DFT results

compound; space group; system; experiment; method; cell volume per atom [Å^3/atom]
Sn3SSe2; Cmmm; -; -; GGA-PBEsol; 25.6
PdSeS; Pca21; +3% biaxial strain in the (010) plane; -; rev-vdW-DF2; 19.5
Hf3CN2; P-3m1; ε_[0001] = -2%, uniaxial; -; DFT-LDA; 11.3
ZrTi3O8; P-4m2; +1.2% biaxial strain in the (001) plane; -; GGA-PBE; 12.5
lithium cadmium hydride (LiCdH2); P4/mmm; at a pressure of 10 GPa; -; PET-MAD-S 1.6 (machine-learned potential); 10.0
beta-silicon carbide; -; ε_biax = -3% in the (111) plane; unstrained SiC (F-43m): volume = 10.35 Å³/atom (diffraction); PBE+D3; 9.9
lithium scandium sulfide (LiScS2); P3m1; ε_biax = +1% in the (0001) plane; -; PBE+D3(BJ); 20.5
zirconium niobium oxide (ZrNbO4); P2_1; -; -; MACE-MPA-0 (machine-learned potential); 11.6
vanadium diphosphide; C2/m; -; -; GGA-PBEsol; 13.3
zinc cadmium lead oxide (ZnCdPbO3); P4mm; at a pressure of 6 GPa; -; r²SCAN+rVV10; 14.0
indium copper gallium oxide (InCuGa2O4); P-6m2; -; -; MACE-MPA-0+D3(BJ) (machine-learned potential); 12.1
SnGe7; Amm2; -; -; GFN1-xTB (tight binding); 25.3